ZnSnO₂ [Pmm2, orthorhombic], external pressure of 6 GPa by PBEsol+D3(BJ) → calculated VBM–CBM gap 0.68 eV
Ge2SiN4 [P21/m], +3% biaxial strain in the (001) plane, other dimensions held by HSE06@PBE → calculated VBM–CBM gap 3.88 eV
ordered Ge₀.₅Sn₀.₅Si₂N₄ [P1, triclinic], uniaxial [100] strain of -1.2% by GFN1-xTB (tight binding) → calculated VBM–CBM gap 2.32 eV
Hf₂ZrMoN₄ [Pmm2, orthorhombic] by DFT-PBEsol → calculated VBM–CBM gap 0.00 eV
ordered Ba₀.₂₅Sr₀.₇₅F₂ [R-3m, rhombohedral], (0001)-plane biaxial strain: +1%, cell clamped out of plane by WC → calculated VBM–CBM gap 6.79 eV
Si₅C₃ [P-43m, cubic], external pressure of 2 GPa by DFT-HSE06 → calculated VBM–CBM gap 0.00 eV
GaAlO₃ [Cm, monoclinic], +2% (100) biaxial strain by DFT-PBE → calculated VBM–CBM gap 2.82 eV; vs experiment: GaAlO3 (alloy, R-3c): band gap 6.45 eV (film, XPS energy-loss onset)
Al2PSb [R3m], at 4 GPa by DFT-PBEsol → calculated VBM–CBM gap 0.26 eV
NaLiTa2O6 [R3] by HSE06@PBE → calculated VBM–CBM gap 5.17 eV
Ta2Si [Fm-3m] by DFT (LDA) → calculated VBM–CBM gap 0.00 eV; vs experiment: Ta2Si (I4/mcm): band gap 0 eV (metallic, no gap)
Al2Se2ClBr [Pmm2], +2.4% biaxial strain in the (001) plane, other dimensions held by DFT (LDA) → calculated VBM–CBM gap 1.38 eV
LiNb₂O₅ [Cmcm, orthorhombic] by DFT (LDA) → calculated VBM–CBM gap 0.00 eV
MgSnAs₂ [P3m1, trigonal] by SCAN → calculated VBM–CBM gap 0.00 eV
CaLa2HfZn4 [R-3m], -1% uniaxial strain along [0001] by DFT-PBEsol → calculated VBM–CBM gap 0.00 eV
Ta₂NbN₃ [P3, trigonal] by PW91 → calculated VBM–CBM gap 0.00 eV
buetschliite (K₂CaC₂O₆), -3% (10-10) biaxial strain by PBE0@PBE → calculated VBM–CBM gap 7.43 eV